First-principles data

PbTi2HfS6 (lead titanium hafnium sulfide) (P4/mmm) | DFT-PBE | average volume per atom: 20 Å^3/atom
CsCl-type ZnLa | DFT-PBE | average volume per atom: 27 Å^3/atom [expt.: volume 26.37 Å³/atom (diffraction)]
GeSi5 (Pmma) | AM05 | harmonic mean of the directional hole effective masses: 0.199 m_e
Hf2ZrMoN4 (P3m1), +0.8% uniaxial strain along [11-20] | DFT-PBEsol | a: 3.045 Å | c: 11.33 Å | crystallographic density D_x: 10.90 g cm⁻³ | mean nearest-neighbor separation: 2.234 Å | smallest first-neighbour distance of nitrogen: 2.203 Å | d_max from N to its first coordination shell: 2.334 Å
Zr-W-Ni compound ZrWNi (Imma), no spin | DFT-PBEsol | calculated band-gap energy: 0.0 eV
VSe2 (vanadium selenide) (P-3m1) | PBE+D3(BJ) (remark: not the ground state) | total magnetic moment per atom: 0.2 Bohr magnetons per atom
W4S3Se4Te (P3m1) | r²SCAN+D3(BJ) | a: 3.274 Å | c: 25.95 Å | crystallographic density D_x: 8.787 g cm⁻³ | mean nearest-neighbor separation: 2.498 Å
Ta-Ru compound TaRu (R-3m) | DFT-r2SCAN | density of electronic states g(E) within roughly 0.2 eV on either side of the Fermi level: 0.972 states/eV per atom | mean Fermi speed: 5.022 10⁵ m/s
ordered Sn0.5Ge0.5O (P4mm) | rev-vdW-DF2 | calculated band-gap energy: 0.8 eV
Ga2TeSe (P3m1), -1.6% biaxial strain in the (0001) plane | PBE+D3(BJ) | average volume per atom: 27 Å^3/atom
LiNbO3 (lithium niobium oxide) (P21/c), -1.5% uniaxial strain along [100] | PET-OMAD-S (machine-learned potential) | strain energy E_s: 0.448 meV atom⁻¹ | stress along the uniaxial loading direction (positive for tension): -0.721 GPa
PbZnNCl (P3m1), +3% biaxial strain in the (0001) plane | rev-vdW-DF2 | strain along the (0001) plane normal: -1.423 %
Sc5Ga2N7 (scandium gallium nitride) (R-3m) | PW91 | CBM effective mass: 0.39 m_e
Hg2Zn2S3Se (P3m1), +2.4% biaxial strain in the (11-20) plane | DFT-PBE | strain along the (11-20) plane normal: -2.235 %
CdI2-type SiS2 (P-3m1) | PET-OMAD-S (machine-learned potential) (remark: doubtful: it includes the strain energy of another functional's geometry) | formation energy from the elements: -0.7 eV per atom [expt.: SiS2 (Ibam): formation enthalpy -250 kJ/mol (298 K, thermochemical tables)]
KGaBr3 (potassium gallium bromide) (R3c) | DFT-PBE | formation energy from the elements: -1.2 eV per atom
HgZnSe2 (P3m1) | PBE+D3(BJ) | formation energy from the elements: -0.4 eV per atom
ordered Nb0.5Ta0.5Si (P4/mmm) | PET-OMat-S (machine-learned potential) | C44: 14.95 GPa | Voigt-Reuss-Hill Poisson ratio ν_VRH: 0.367 | isotropic aggregate V_P: 5.023 km/s | speed of sound (shear waves, polycrystal): 2.304 km/s | Θ_D (elastic): 299.3 K
beta-SiBr4 | DFT (LDA) | harmonic mean of the directional hole effective masses: 2.475 m_e
Hf8C3N3 (C2/m), C2/m order with 33% unlike pairs | MS2 | density of electronic states g(E) within roughly 0.4 eV on either side of the Fermi level: 0.435 states/eV per atom
In6GaSb (indium gallium antimonide) (P-6m2) | rev-vdW-DF2 | density of electronic states g(E) within roughly 0.2 eV on either side of the Fermi level: 0.537 states/eV per atom
WCo2Al (Fm-3m), spins alternating (111) planes | DFT (LDA) | density of electronic states g(E) within roughly 0.4 eV on either side of the Fermi level: 1.292 states/eV per atom | maximum local spin moment: 0.000 Bohr magnetons
NbWV2S8 (niobium tungsten vanadium sulfide) (P-6m2), spins alternating (0001) planes | PBE+D3(BJ) | average volume per atom: 17 Å^3/atom
Co2NiSi6 (cobalt nickel silicide) (Immm) | DFT-PBEsol | d_max from Ni to its first coordination shell: 2.330 Å